First-principles data

Al1 N1 Zr2(11$\bar{2}$0) surface in R$\bar{3}$m, 9.6 Å film by DFT-PBEsol => near-Fermi-level density of states (DOS, window half-width ≈ 0.2 eV) 0.471 states/eV per atom
Ca1 Zn5 Zr4(101) surface in P4/mmm, 13.2 Å film by DFT (r2SCAN) => near-Fermi-level density of states (DOS, window half-width ≈ 0.2 eV) 0.727 states/eV per atom
Ga1 N1 Sr1(100) surface in P4/nmm, 7.5 Å film by mBEEF => near-Fermi-level density of states (DOS, window half-width ≈ 0.2 eV) 0.291 states/eV per atom
Hf1 Se8 V2 Zr1 in C2/m, ultrathin sheet, 1 layer by DFT (LDA) => near-Fermi-level density of states (DOS, window half-width ≈ 0.2 eV) 0.585 states/eV per atom, electron spin polarization in an energy window around E$_F$ 79.40 %, largest local magnetic moment (spin contribution) 1.078 Bohr magnetons
Ru6 Si5 Ti1(010) surface in Cmmm, 12.4 Å film by hybrid DFT (HSE06) (remark: doubtful) => near-Fermi-level density of states (DOS, window half-width ≈ 0.2 eV) 0.221 states/eV per atom
Bi1 Ca1 Pd1, thin (110)-oriented layer, about 7 Å thick by HSE12 (remark: doubtful) => near-Fermi-level density of states (DOS, window half-width ≈ 0.2 eV) 0.521 states/eV per atom
rock-salt chromium nitride by DFT-PBEsol (remark: not the ground state) => near-Fermi-level density of states (DOS, window half-width ≈ 0.2 eV) 1.243 states/eV per atom, average Fermi velocity 2.419 10⁵ m/s, electron spin polarization in an energy window around E$_F$ 57.29 %, largest local magnetic moment (spin contribution) 1.849 Bohr magnetons; vs expt.: ordered moment = 2.4 μB (for Cr, in the orthorhombic phase below the Néel point, by neutron diffraction)
Cu1 Li2 Sn2, thin (001)-oriented layer, about 10 Å thick, with In for the outermost Li by SCAN+rVV10 (remark: doubtful) => near-Fermi-level density of states (DOS, window half-width ≈ 0.2 eV) 0.410 states/eV per atom